Calculated properties

Crystal	Space group	Case	measured	Functional	Remark	Result
orthorhombic Ba2ZnS3	#62	(001) in-plane biaxial strain of -0.5%	Ba2ZnS3 (Pnma): a = 12.05, b = 4.21, c = 12.65 Å (diffraction, on the paper's own axes); unstrained Ba2ZnS3 (orthorhombic, Pnma): density = 4.5 g/cm³ (experimental)	PBE	-	lattice constant a 12.11 Å; lattice constant b 4.237 Å; lattice constant c 12.79 Å; density 4.416 g/cm³; mean distance to the nearest neighbour 2.647 Å; shortest distance from Zn to its first shell of neighbours 2.333 Å
hexagonal niobium diboride	-	P = 5 GPa	NbB2 (AlB2 type (C32), P6/mmm) at ambient pressure: a = 3.089, c = 3.303 Å (ideal composition, X-ray diffraction); NbB2 (hexagonal, P6/mmm) at ambient pressure: density = 6.8 g/cm³ (298 K)	PBE	-	lattice constant a 3.093 Å; lattice constant c 3.301 Å; density 6.954 g/cm³; mean distance to the nearest neighbour 2.001 Å; shortest distance from Nb to its first shell of neighbours 2.432 Å; longest distance from Nb to its first shell of neighbours 2.432 Å
rhombohedral ordered Ge1.5Si1.5N4	#146	(0001) in-plane biaxial strain of -1.5%	-	PBEsol	-	lattice constant a 9.231 Å; lattice constant c 5.800 Å; density 4.821 g/cm³; mean distance to the nearest neighbour 1.752 Å; shortest distance from N to its first shell of neighbours 1.725 Å; longest distance from N to its first shell of neighbours 1.847 Å
jadeite (NaAlSi2O6)	#15	(001) in-plane biaxial strain of +1.5%	NaAlSi2O6 (C2/c): a = 9.428, b = 8.565, c = 5.226 Å (single crystal, single-crystal X-ray diffraction, on the paper's own axes); unstrained NaAlSi2O6 (jadeite, C2/c): density = 3.3 g/cm³ (298 K)	r2SCAN	-	lattice constant a 9.569 Å; lattice constant b 8.684 Å; lattice constant c 5.217 Å; density 3.266 g/cm³; mean distance to the nearest neighbour 1.721 Å; shortest distance from Si to its first shell of neighbours 1.603 Å
tetragonal Sn3SSeTe	#107	-	-	PBEsol	-	lattice constant a 4.252 Å; lattice constant c 18.14 Å; density 6.021 g/cm³; mean distance to the nearest neighbour 2.840 Å; shortest distance from Se to its first shell of neighbours 2.818 Å; longest distance from Se to its first shell of neighbours 3.366 Å
orthorhombic ordered Sn0.5Ge0.5N	#46	-	-	PBEsol	-	lattice constant a 5.627 Å; lattice constant b 7.693 Å; lattice constant c 5.089 Å; density 6.614 g/cm³; mean distance to the nearest neighbour 1.955 Å; shortest distance from N to its first shell of neighbours 1.831 Å
Al3PAs2	I-4m2	+1.2% uniaxial strain along [001]	-	PBE	-	lattice constant a 3.986 Å; lattice constant c 17.15 Å; density 3.191 g/cm³; mean distance to the nearest neighbour 2.443 Å; shortest distance from P to its first shell of neighbours 2.412 Å; longest distance from P to its first shell of neighbours 2.412 Å
monoclinic nickel phosphorus trisulfide	#12	uniaxial strain ε = +2.4% along [010]	NiPS3 (C2/m): a = 5.808, b = 10.095, c = 6.63 Å (powder X-ray diffraction, on the paper's own axes)	PBE+D3(BJ)	not the ground state	lattice constant a 5.725 Å; lattice constant b 10.21 Å; lattice constant c 6.413 Å; density 3.444 g/cm³; mean distance to the nearest neighbour 2.123 Å; shortest distance from S to its first shell of neighbours 2.049 Å
tetragonal zinc tin antimonide	#122	uniaxial strain ε = +1.6% along [001]	unstrained ZnSnSb2 (chalcopyrite, I-42d): a = 6.273, c = 12.546 Å (298 K), density = 5.752 g/cm³ (X-ray)	PBEsol	-	lattice constant a 6.243 Å; lattice constant c 12.82 Å; density 5.682 g/cm³; mean distance to the nearest neighbour 2.681 Å; shortest distance from Zn to its first shell of neighbours 2.630 Å; longest distance from Zn to its first shell of neighbours 2.630 Å
trigonal W2MoO9	#164	uniaxial strain ε = -1.6% along [0001]	-	PBEsol	-	lattice constant a 5.410 Å; lattice constant c 6.479 Å; density 6.144 g/cm³; mean distance to the nearest neighbour 1.896 Å; shortest distance from W to its first shell of neighbours 1.902 Å; longest distance from W to its first shell of neighbours 1.902 Å
trigonal ScInAl2As4	#156	(0001) in-plane biaxial strain of -0.75%	-	LDA	-	lattice constant a 4.071 Å; lattice constant c 27.42 Å; density 4.332 g/cm³; mean distance to the nearest neighbour 2.496 Å; shortest distance from As to its first shell of neighbours 2.435 Å; longest distance from As to its first shell of neighbours 2.633 Å
tetragonal Ba2ZrSnO6	#123	P = 12 GPa	-	PBE	-	lattice constant a 5.802 Å; lattice constant c 4.129 Å; density 6.937 g/cm³; mean distance to the nearest neighbour 2.220 Å; shortest distance from Sn to its first shell of neighbours 2.042 Å; longest distance from Sn to its first shell of neighbours 2.065 Å